Calculated properties

BaSrH2Br4 in P1, No. 1, ordered P1 structure with 67% unlike-atom pairs
functional: PET-OMat-S (machine-learned potential)
incompressibility: 17 GPa

TaNb3B4 in Pm-3m, -1.6% uniaxial strain along [110]
functional: HSE06
near-Fermi-level density of states (DOS, window half-width ≈ 0.2 eV): 0.143 states/eV per atom
ΔE vs. the undeformed cell: 3.783 meV per atom
axial stress under uniaxial loading (tensile positive): -6.138 GPa

iodine trichloride in P-1, No. 2, 0.5 GPa
functional: r2SCAN+D3(BJ)
atomic volume: 28.7 Å³/atom
lab value: ICl3 (P-1) at ambient pressure: volume = 30.47 Å³/atom (diffraction)

C8H6Te2 in P21/c, No. 14
functional: SOGGA11
remark: doubtful
hole effective mass (harmonic mean over directions): 2.726 m_e

RbKZnSe in F-43m, No. 216
functional: PBEsol
atomic volume: 31.4 Å³/atom

VZnGa in P63/mmc
functional: PBEsol+D3(BJ)-ATM
atomic volume: 13.4 Å³/atom

strontium iron niobate in Fm-3m, No. 225
functional: LDA
net magnetization: 0.43 μB/atom

Nb2PbC in P63/mmc, No. 194, at the lattice parameters of Nb2GaC
functional: AM05
near-Fermi-level density of states (DOS, window half-width ≈ 0.2 eV): 0.410 states/eV per atom

ZrTi3B2 in P1, P1 order with 41% unlike pairs
functional: HSE06
near-Fermi-level density of states (DOS, window half-width ≈ 0.4 eV): 0.473 states/eV per atom

Co2NiPt2 in R3m, No. 160, at the lattice parameters of Co2NiAl2
functional: r2SCAN
net magnetization: 1.11 μB/atom

CoNi2Ga in P4/mmm, No. 123
functional: LDA
C12: 213.3 GPa
C13: 190.8 GPa
C33: 307.3 GPa
C44: 133.1 GPa
largest atomic spin magnetic moment: 1.062 Bohr magnetons
magnetocrystalline anisotropy energy (MAE, easy axis positive): 0.060 meV per atom

BaSrZrMnO6 in F-43m, No. 216, 120° spiral spin structure
functional: PBEsol
net magnetization: 0.00 μB/atom

ZrVSb in I4/mmm, No. 139
functional: WC
near-Fermi-level density of states (DOS, window half-width ≈ 0.2 eV): 0.641 states/eV per atom

K5CuAs2 in R-3m, No. 166
functional: PET-OMat-S (machine-learned potential)
C11: 32.45 GPa
C12: 14.81 GPa
C13: 4.10 GPa
C33: 41.55 GPa
C44: -1.49 GPa

GaBP2 in P-4m2, No. 115, at the lattice parameters of GaBAs2
functional: evGW0@r2SCAN
computed band gap E_g: 1.73 eV

OsRuRh8 in P2/m, No. 10, (100) in-plane biaxial strain of -2%
functional: r2SCAN
average of the two in-plane principal stresses (tension taken as positive): -14.40 GPa

Ti5In4Si in P4/mmm, No. 123
functional: OFR2
near-Fermi-level density of states (DOS, window half-width ≈ 0.2 eV): 0.713 states/eV per atom

FeRu3 in I4/mmm
functional: PBEsol+DMFT
remark: not the ground state
largest persistent d-electron local moment in the paramagnet: 1.187 Bohr magnetons
largest instantaneous d-shell magnetic moment: 2.188 Bohr magnetons
quasiparticle mass renormalisation: 1.817

CdI2-type hafnium ditelluride, +1.6% strain along the [11-20] axis, no transverse cell relaxation
functional: OFR2
near-Fermi-level density of states (DOS, window half-width ≈ 0.2 eV): 0.180 states/eV per atom
Fermi velocity averaged over the Fermi surface: 3.402 10⁵ m/s

Mg2AuZn3 in R-3m
functional: PET-OMat-S (machine-learned potential)
lowest zone-center optical phonon frequency (negative if imaginary): 39.38 1/cm

Sc2FeGe4Sn2 in I4/mmm, No. 139
functional: r2SCAN
atomic volume: 19.4 Å³/atom

WMn2Ge in P4/mmm, No. 123
functional: PBEsol
remark: without LO-TO splitting
highest phonon wavenumber at q = 0 (without LO–TO splitting): 315 1/cm

PbHg3Te4 in I-42m
functional: HSE06
atomic volume: 38.5 Å³/atom

CrNi6Pb in P4/mmm, No. 123
functional: PBEsol+SOC
net magnetization: 0.22 μB/atom

Na2ScSbS4 in P2/m, No. 10
functional: PBEsol
average distance from the S site to its 6 nearest neighbors: 2.767 angstrom

C10H6Cl2N2S2 in P-1, No. 2, 2 GPa
functional: r2SCAN+D3(BJ)
atomic volume: 11.1 Å³/atom
lab value: C10H6Cl2N2S2 (P-1) at ambient pressure: volume = 12.72 Å³/atom (153 K, diffraction)

CsCl3 in R-3m, No. 166
functional: HLE17
remark: doubtful
hole effective mass (harmonic mean over directions): 3.229 m_e

Co3CuAl3 in R3m, No. 160
functional: SevenNet-0 (machine-learned potential)
C44: 45.82 GPa
Poisson's ratio (Voigt–Reuss–Hill average): 0.329
longitudinal acoustic velocity (polycrystalline average): 5.775 km s⁻¹
transverse wave speed c_T in a polycrystalline solid: 2.917 km s⁻¹
elastic Debye temperature θ_D: 413.7 K

TiAl2 in Pmmn
functional: r2SCAN
lattice parameter along the a axis: 3.084 angstrom
unit cell dimension b: 3.767 angstrom
c-axis lattice parameter: 8.454 angstrom
mass density: 3.444 g/cc
mean distance to the closest neighbouring atom: 2.799 angstrom
smallest first-neighbour distance of titanium: 2.797 angstrom
lab value: TiAl2 (I41/amd): density = 3.512 g/cm³ (X-ray density)

FePdAl2 in P4/mmm, No. 123
functional: HSE06
elastic Debye temperature θ_D: 552.0 K

GdY2Zn6Al6 in Fmmm, No. 69
functional: HSE06
near-Fermi-level density of states (DOS, window half-width ≈ 0.4 eV): 0.224 states/eV per atom
near-E_F spin polarization: -2.77 %
largest atomic spin magnetic moment: 7.174 Bohr magnetons

VCr2B4 in Immm, No. 71
functional: LDA
computed band gap E_g: 0.00 eV